Simulation summary

PET-OMat-S (machine-learned potential) run on SnO (Fm-3m) finished: elastic constant C44 = 36.33 GPa, Poisson's ratio (Hill average) = 0.352, longitudinal speed of sound in a polycrystal = 4.631 km/s, transverse speed of sound in a polycrystal = 2.215 km/s, elastic Debye temperature = 289.7 K; vs experiment: SnO (P4/nmm): Debye temperature 204 K (crystalline, from Sn-119 recoil-free fraction, Mossbauer f-factor)
DFT-PBE run on orthorhombic TaFeSe4 (Cmmm) (remark: not the ground state) finished: density of states within about 0.2 eV of the Fermi level = 0.758 states/eV per atom, spin polarisation near the Fermi level = -29.69 %, largest spin moment on one atom = 1.354 μB
DFT-PBEsol run on vacancy-ordered double perovskite SnCs2Cl6, +1% biaxial strain in the (001) plane finished: computed band gap = 2.26 eV; vs experiment: unstrained SnCs2Cl6 (vacancy-ordered double perovskite, Fm-3m): band gap 3.9 eV
DFT-PBE run on Li2AlBZrO6 (R3m) finished: density = 2.697 g/cm³, mean distance to the nearest neighbour = 1.726 Å, lattice constant a = 5.521 Å, mean distance from the Li site to its first shell of neighbours = 2.943 Å
DFT-PBEsol run on Sc2InGaS6 (R3) (remark: doubtful) finished: hole mass (harmonic mean over directions) = 0.736 m_e
rigid-ion Morse (force field) run on cubic Al4MgCoO8 (F-43m) finished: shear modulus (Hill average) = 81.72 GPa, Young's modulus (Hill average) = 216.9 GPa, elastic constant C11 = 268.9 GPa, elastic constant C12 = 179.4 GPa, elastic constant C44 = 122.2 GPa, Poisson's ratio (Hill average) = 0.327
DFT-PBE run on orthorhombic VCuLiO4 (Imma) finished: largest spin moment on one atom = 0.586 μB; vs experiment: ordered moment 0.31 μB (orthorhombically distorted inverse spinel, single crystal, for Cu, elastic neutron diffraction)
DFT-PBEsol run on orthorhombic NbW2TiSi4 (Pmm2), +1% uniaxial strain along [010] finished: volume = 14.7 Å³/atom
DFT-PBEsol run on Cd2SnO4 (Pbam) finished: computed band gap = 0.30 eV
DFT-PBEsol run on Pb2HfSnO6 (P4/mmm) (remark: doubtful: it includes the strain energy of another functional's geometry) finished: energy of formation = -1.98 eV/atom
DFT-PBEsol run on MnSnTa2O8 (C2/m), spins alternating (001) planes finished: volume = 14.4 Å³/atom
GFN1-xTB (tight binding) run on Al5P3As2 (R3m), -1% uniaxial strain along [0001] finished: volume = 21.4 Å³/atom